With r2SCAN, we obtain for C54 TiSi₂ a mean atomic volume of 14 A^3/atom. When it is measured, the volume is 14.14 Å³/atom (diffraction).

With PBEsol, we obtain for Pd₄GeSi₃ (space group Pm) a mean atomic volume of 15 A^3/atom.